[GGA-PBE] CsCl-type LaMg: volume = 31.1 Å³/atom [measured: volume 31.29 Å³/atom (diffraction)]
[GGA-PBEsol] In2AlP2As in I-4m2: transverse speed of sound in a polycrystal = 2.731 km/s, elastic Debye temperature = 312.8 K